Q: What does r2SCAN0 give for HoPO4 in I41/amd (remark: the highest polar mode's)?
A: The TO phonon at Γ is 1102 cm⁻¹.

Q: What does vdW-DF2 give for LaNiO2 in P4/mmm?
A: The elastic constant C33 is 225 GPa, the elastic constant C44 is 29.9 GPa and the elastic constant C66 is 72.9 GPa.

Q: What does r2SCAN0 give for P12 Pr1 Ru4 in Im-3, cubic?
A: The isotropic shear modulus is 121 GPa, the isotropic Young's modulus is 300 GPa, the isotropic Poisson's ratio is 0.239, the elastic constant C11 is 346 GPa, the elastic constant C12 is 115 GPa and the elastic constant C13 is 115 GPa.

Task: estimate the HSEsol result for rhombohedral cesium germanium tribromide.
Answer: lattice constant a 7.827 Å and lattice constant c 9.815 Å
In the lab, it shows a = 7.899, c = 9.998 Å (powder X-ray diffraction).

Task: estimate the r2SCAN+D4 result for C15 MgCu2.
Answer: energy of formation -0.10 eV/atom
When it is measured, the formation enthalpy is -33.55 kJ/mol (298 K).

Task: estimate the hybrid DFT (HSE06) result for Bi4 Ge1 Te7 in P-3m1, trigonal.
Answer: volume 34.7 Å³/atom

Task: estimate the DFT-PBE result for Cs1 Gd1 Hg1 Se3 in Cmcm, orthorhombic.
Answer: spin moment of Gd 6.88 μB

Q: What does AM05 give for half-Heusler MnIrSn?
A: The spin moment of Mn is 3.36 μB.

Q: What does r2SCAN+rVV10 give for potassium metaborate (KBO2) in R-3c, rhombohedral?
A: The lattice constant a is 12.722 Å and the lattice constant c is 7.080 Å.
In experiments on it, a = 12.76, c = 7.34 Å (diffraction).

Task: estimate the SCAN result for AlTi4N3 MAX phase.
Answer: energy of formation -1.66 eV/atom

Q: What does PBEsol, Reuss's bound at 300 K, on the crystal relaxed again in that give for dioptase (CuSiO3·H2O)?
A: The bulk modulus is 91 GPa.

Task: estimate the optB86b-vdW result for β-barium orthotitanate.
Answer: volume 17.6 Å³/atom
In the lab, it shows a volume of 17.61 Å³/atom (diffraction).

Q: What does PBE+D3 give for Ba2 Cl1 Cs1 S4 Sn1 in P21/c, monoclinic?
A: The volume is 30.6 Å³/atom.
Measurements on it find a volume of 30.44 Å³/atom (153 K, diffraction).

Q: What does DFT (r2SCAN) give for Ba1 O9 Si3 Ti1 in P-6c2, hexagonal?
A: The bulk modulus is 121 GPa.
Experimentally, it has a bulk modulus of 117.9 GPa (benitoite, low-pressure hexagonal, single crystal, single-crystal X-ray diffraction compression).

Q: What does RPBE give for HT-LCO (remark: without LO-TO splitting)?
A: The top optical phonon is 556 cm-1.
As measured, it has a highest zone-centre phonon of 595 cm⁻¹ (rhombohedral layered, Raman spectroscopy).

Q: What does HSEsol give for cubic perovskite lithium barium fluoride?
A: The static permittivity is 13.7.
As measured, LiBaF3 (Pm-3m) has a static permittivity of 11.71 (cubic).

Task: estimate the revPBE result for thortveitite-type manganese(II) pyrophosphate in C2/m, monoclinic.
Answer: volume 12.2 Å³/atom
Measurements on it find a volume of 11.45 Å³/atom (diffraction).

Task: estimate the PBE0 result for ZnCr2O4 in Fd-3m.
Answer: energy of formation -2.22 eV/atom
In the lab, ZnCr2O4 (Fd-3m) shows a formation enthalpy of -1539 kJ/mol (third-law analysis of published high-temperature equilibria).

Task: estimate the DFT-PBE result for zincblende aluminum nitride.
Answer: TO phonon at Γ 635 cm⁻¹
In experiments on AlN (F-43m), the zone-centre TO phonon is 655 cm⁻¹ (zincblende).

Q: What does DFT (r2SCAN) give for Ni3S4 in Fd-3m?
A: The volume is 14.9 Å³/atom.
Experimentally, it has a volume of 15.10 Å³/atom (diffraction).

Q: What does RPBE give for inyoite (CaB3O3(OH)5·4H2O) (remark: it relaxed far from the starting structure)?
A: The lattice constant a is 8.609 Å, the lattice constant b is 12.845 Å, the lattice constant c is 11.031 Å and the cell angle β is 112.59 degrees.

Task: estimate the optB88-vdW result for B19 TiPd.
Answer: energy of formation -0.56 eV/atom

Task: estimate the revPBE+D3 result for bcc chromium.
Answer: lattice constant a 2.823 Å
As measured, it has a = 2.88 Å.

Q: What does B3LYP give for BaHo2ZnO5 in Pnma?
A: The volume is 14.1 Å³/atom.
Experiment gives BaHo2ZnO5 (Pnma) a volume of 13.85 Å³/atom (diffraction).